{"compound": "ScNb2B6", "space_group": "P6/mmm", "method": "r2SCAN+rVV10", "formation enthalpy [eV per atom]": -0.92}
{"compound": "RbBa2Bi3O9", "space_group": "P-3m1", "method": "r2SCAN", "total magnetic moment per atom [μB per atom]": 0.00}
{"compound": "Ba3HfTa4O15", "space_group": "P4/mbm", "method": "r2SCAN", "G-modulus [GPa]": 96, "E [GPa]": 244}
{"compound": "CrB-type NbB", "space_group": "Cmcm", "method": "r2SCAN", "crystallographic density Dx [g/cm3]": 7.54, "cohesion energy [eV per atom]": 7.14, "N(EF) [per eV per atom]": 0.233, "measured": "density 7.6 g/cm³ (orthorhombic, calculated from the unit cell)"}
{"compound": "RhSi15C16", "space_group": "Cm", "method": "r2SCAN", "crystallographic density Dx [g/cm3]": 3.54, "E_hull (compound itself excluded from the hull) [meV/atom]": 161, "cohesion energy [eV per atom]": 6.32}
{"compound": "FeCo10B3", "space_group": "Fm-3m", "system": "dilute Sn impurity", "method": "r2SCAN", "enthalpy of solution of Sn [eV]": 0.01, "solution energy of Sn at the solubility limit [eV]": 0.01, "volume change per Sn solute atom [Å³]": 6.1}
{"compound": "ordered ZnTe0.5S0.5", "space_group": "I-42d", "method": "r2SCAN+rVV10", "mean atomic volume [Å3/atom]": 23.4}
{"compound": "SrMg8Ga4", "space_group": "I4/mmm", "method": "BEEF-vdW", "total magnetic moment per atom [μB per atom]": 0.00}
{"compound": "LiTm7Ta8C16", "space_group": "P-1", "method": "r2SCAN", "crystallographic density Dx [g/cm3]": 11.64, "E_hull (compound itself excluded from the hull) [meV/atom]": 88, "N(EF) [per eV per atom]": 0.26}
{"compound": "ordered In0.875Al0.125As", "space_group": "F-43m", "system": "arsenic antisite on the indium site (AsIn)", "method": "the study of a defect in DD-RSH-CAM (with r2SCAN+rVV10's lattice and size correction)", "distance of the deepest charge transition level from the closer band edge, calculated with DD-RSH-CAM [eV]": 0.28}
{"compound": "Sr3AlSbO7", "space_group": "I4mm", "method": "HSE06", "calculated minimum direct band gap [eV]": 3.45}
{"compound": "GaAs (110)", "method": "G0W0 from r2SCAN, with the vacuum from r2SCAN", "IP (G0W0) [eV]": 5.72, "depth of the G0W0 quasiparticle conduction band edge below the vacuum level [eV]": 4.25, "measured": "ionisation energy 5.49 eV ((110) face, photothreshold), electron affinity 4.07 eV (single crystal, (110) face, photoelectric threshold minus gap)"}
{"compound": "ordered Ba1.5Sr0.5MgSi2O7", "space_group": "Cm", "method": "r2SCAN+rVV10", "crystallographic density Dx [g/cm3]": 4.16, "E_hull (compound itself excluded from the hull) [meV/atom]": 5, "cohesion energy [eV per atom]": 6.23}
{"compound": "CsCl-type TaRu", "method": "r2SCAN", "mean atomic volume [Å3/atom]": 15.8, "measured": "volume 16.19 Å³/atom (diffraction)"}
{"compound": "ordered BeGeAs0.5P1.5 (111)", "space_group": "C2", "method": "r2SCAN", "remark": "may be polar", "surface formation energy [J/m²]": 1.25}
{"compound": "PdCu3Ga8", "space_group": "P4/mmm", "method": "MS2", "crystallographic density Dx [g/cm3]": 7.73, "N(EF) [per eV per atom]": 0.27}
{"compound": "TiGeSi", "space_group": "C2/c", "system": "interstitial Ga", "method": "r2SCAN", "remark": "with the framework broken", "binding energy of a single interstitial Ga atom [eV]": -2.68}
{"compound": "Cu3Au4", "space_group": "I4/mmm", "system": "(107) surface, slab: large", "method": "r2SCAN", "hydrogen adsorption energy calculated with the r²SCAN functional [eV]": -0.02, "ΔE_OOH* (r2SCAN) [eV]": 3.632, "r2SCAN adsorption energy of H relative to that of OOH [eV]": -3.66}
{"compound": "NdNiGe2 (131)", "space_group": "Cmcm", "system": "no spin", "method": "r2SCAN", "surface formation energy [J/m²]": 1.14}
{"compound": "Th5Rh2", "space_group": "C2/c", "method": "r2SCAN", "mean atomic volume [Å3/atom]": 28.1}
{"compound": "Sr2PbV2O8", "space_group": "R3m", "method": "r2SCAN+U", "total magnetic moment per atom [μB per atom]": 0.00}
{"compound": "PbFCl-type SrIF (001)", "method": "r2SCAN+rVV10", "ionisation energy [eV]": 7.04}
{"compound": "Zr2TaC2 (11-1)", "space_group": "C2/c", "method": "r2SCAN", "work function Φ [eV]": 3.51}
{"compound": "InNbO4", "space_group": "P2/c", "method": "r2SCAN+rVV10", "crystallographic density Dx [g/cm3]": 6.27, "E_hull (compound itself excluded from the hull) [meV/atom]": -58, "cohesion energy [eV per atom]": 6.01}
{"compound": "MAX-phase Hf2GeC", "method": "r2SCAN", "G-modulus [GPa]": 104, "E [GPa]": 258}
{"compound": "Sc3Te (010)", "space_group": "Cmcm", "method": "r2SCAN", "work function Φ [eV]": 3.74}
{"compound": "YRh2", "space_group": "P63/mmc", "method": "r2SCAN+rVV10", "bulk modulus B [GPa]": 171}
{"compound": "Sr2WO5 (101)", "space_group": "Pnma", "method": "band alignment in G0W0 (on r2SCAN's bands)", "remark": "the crystal distorts in a learned potential", "ionisation energy of the most stable surface (G₀W₀) [eV]": 6.60, "G0W0 electron affinity of the most stable surface [eV]": 1.68}
{"compound": "Sm4Mg3Al (11-20)", "space_group": "R-3m", "method": "r2SCAN", "work function Φ [eV]": 3.41}
{"compound": "ScTe2", "space_group": "Immm", "method": "r2SCAN+rVV10", "formation enthalpy [eV per atom]": -1.14}
{"compound": "BaAl2Si2", "space_group": "P-3m1", "system": "(10-12) surface", "method": "r2SCAN", "surface formation energy [J/m²]": 0.72}
{"compound": "Ba3FeNb2O9 (3-1-21)", "space_group": "P-3m1", "method": "r2SCAN", "remark": "may be polar", "surface formation energy [J/m²]": 1.15}